Simulation summary

rhombohedral In<sub>3</sub>Ga<sub>4</sub>P<sub>3</sub>As<sub>4</sub> (R3m, #160), neutral In-site vacancy (next to 4 P), 42-atom cell, from the pure elements by PET-OMat-S (machine-learned potential) => E<sub>form</sub> 3.70 eV
tetragonal LaYAuZn(110) slab (P4mm, #99), 10.2 Å film by r2SCAN+SOC => work function Φ 3.16 eV
monoclinic InGa<sub>2</sub>Al<sub>5</sub>P<sub>8</sub> (Pm, #6), Zn incorporated on the Al sublattice (site 3 of 5), 1 in 10 by HSE (remark: doubtful: it includes the strain energy of another functional's geometry) => substitution energy 1.93 eV
rhombohedral Cs<sub>5</sub>AuAsP (R3m, #160) by PET-OMAD-S (machine-learned potential) => mean atomic volume 36.9 Å^3/atom
YCrO4F (C2/m), neutral O vacancy (site 1 of 3), 28-atom cell by GGA-PBEsol => calculated electronic gap between occupied and empty levels 0.240 eV
Sr2Cu2Zn (Immm), (100) surface, 8.5 Å film by r²SCAN => γ<sub>surf</sub> 0.75 J m⁻²
monoclinic AlInGa₃P₅ (Cm) by MACE-MPA-0+D3(BJ) (machine-learned potential) => mean atomic volume 21.3 Å^3/atom
wurtzite-derived Mg<sub>2</sub>PN<sub>3</sub>, Co incorporated on the P sublattice, 1 in 6 by DSH (remark: doubtful) => calculated largest gap near E<sub>F</sub> 3.380 eV; vs expt.: undoped Mg2PN3 (Cmc21): band gap 5.3 eV (powder, N K-edge X-ray emission and absorption spectroscopy)